Computed values

Compound & Space group & System & Functional & Result & lab value \\
\hline
rhombohedral Li$_2$NbOsO$_6$ & R3 & biaxially strained by -0.8% in the (0001) plane & DFT-PBE & cell volume per atom 10.5 Å³/atom & - \\
antiperovskite La$_3$InC & - & - & DFT-PBEsol & mass density 6.547 g/cm³; average nearest-neighbor distance 2.797 angstrom; a 5.166 angstrom; mean bond length between the La site and its 2 nearest neighbours 2.583 angstrom & a = 5.197 Å \\
trigonal Li$_6$VMn$_2$F$_{18}$ & P321 & - & PBE+U & cell volume per atom 11.0 Å³/atom & - \\
orthorhombic MnRuPt$_2$Ni$_4$ & Pmm2 & - & DFT-PBE & cell volume per atom 12.9 Å³/atom & - \\
trigonal InGa$_3$Sb$_4$ & P3m1 & biaxially strained by +3% in the (0001) plane & DFT-r2SCAN & strain energy E$_s$ 17.63 meV atom⁻¹; average in-plane stress (tensile positive) 2.908 GPa & - \\
Cd2ZnSeTe2 & Imm2 & +2% biaxial strain in the (100) plane & DFT-r2SCAN & m$_e$* 0.09 m0 & - \\
trigonal ScInAlN$_3$ & P3m1 & biaxially strained by +2% in the (0001) plane & DFT-PBEsol & a 3.184 angstrom; lattice parameter c 7.543 angstrom; mass density 5.735 g/cm³; average nearest-neighbor distance 2.195 angstrom; minimum first-shell coordination distance d$_{min}$ of Sc 2.227 angstrom; longest Sc–neighbour distance in the first coordination sphere 2.237 angstrom & - \\
L12 AuCu3 & Pm-3m & at 16 GPa & DFT-PBEsol & density of states N(E) averaged over approximately E$_F$ ± 0.2 eV 0.230 states/eV per atom; ⟨v$_F$⟩ 8.988 10⁵ m/s; intraband plasma frequency ω$_p$ (isotropic average) 7.281 eV; orientation-averaged ρλ product 9.720 10⁻¹⁶ Ω m² & - \\